Calculations on AlBN2 (P-6m2, No. 187) with rVV10 yield a volume of 11.8 Å³ per atom.
With PBE, we obtain for an Al2Ni(11-20) slab (P-3m1, No. 164) (t_film = 8.3 Å) a work function of 4.21 eV.
With r2SCAN, we obtain for an As4Li4NiPd(100) slab (C2/m, No. 12) (t_film = 6.3 Å) (remark: doubtful: it includes the strain energy of another functional's geometry) a surface energy of 0.34 J/m².
Calculations on a neutral Se-on-S antisite defect (SeS) in Cd2SSe (P4/mmm, No. 123) (32-atom supercell, elemental reference states) with MACE-MPA-0 (machine-learned potential) yield a defect formation energy of 0.02 eV.
Calculations on a sheet of In3GaSe4 (Cm) (1 layer) with r²SCAN+D3(BJ) yield a computed band gap of 2.01 eV.
Calculations on the (001) surface of TiSe (Pnma) (12.3 Å film) with PET-OMat-S (machine-learned potential) yield a surface energy of 0.86 J/m².
With PBEsol, we obtain for P incorporated on the Se sublattice (PSe) in Cd4SeTe3 (P-43m, No. 215) (1 in every 4 substituted) a substitution energy of 1.70 eV.
Calculations on Co3IrNi2 (P-3m1, No. 164) with PET-OMat-S (machine-learned potential) (remark: without LO-TO splitting) yield a top optical phonon of 262 cm⁻¹.
Calculations on the neutral Si vacancy (VSi) (site 1 of 11) in GeSi11 (Cm, No. 8) (calculated in a cell of 36 atoms) with PBE (remark: doubtful) yield a net spin moment of the cell of 0.100 μB and a largest spin moment on one atom of 0.015 μB.
With PBE, we obtain for Sb incorporated on the Sn sublattice (SbSn) (site 1 of 2) in As4LiNaSn4 (P-1, No. 2) (1 in every 12 substituted) a density of states within about 0.4 eV of the Fermi level of 0.253 states/eV per atom.
With PBE, we obtain for θ-aluminum oxide a density of 3.509 g/cm³, a mean distance to the nearest neighbour of 1.803 Å, a lattice constant a of 11.93 Å, a lattice constant b of 2.941 Å, a lattice constant c of 5.671 Å and a β of the conventional cell of 104.0 °. Experiment gives Al2O3 (C2/m) a density of 3600 kg/m³, or 3.6 g/cm³ (θ, approximate value) and a = 11.86, c = 5.63 Å (powder, X-ray diffraction, on the paper's own axes).
With PBEsol, we obtain for Pb substituting for Ga (site 1 of 2) in GaAlN2 (P3m1) (1 in 8) a substitution energy of 4.75 eV.
Calculations on a freestanding sheet of Bi2SeTe2 (R-3m, No. 166) (1 monolayer) with PBE0@PBE yield a computed band gap of 1.96 eV. When Bi2SeTe2 (R-3m) is measured, the band gap is 0.3 eV (n-type).
Calculations on a neutral Be self-interstitial (Be(i)) in Be2Si2TaY (P-3m1, No. 164) (calculated in a cell of 24 atoms) with PBE yield a density of states within about 0.4 eV of the Fermi level of 0.261 states/eV per atom.
Calculations on an AsIn3P2(100) slab (I-4m2, No. 119) (t_film = 8.5 Å) with PET-OMat-S (machine-learned potential) yield a surface energy of 0.52 J/m².
With EAM (force field), we obtain for the (010) surface of Au3Ag (C2/m) (4.3 Å film) a surface energy of 1.16 J/m².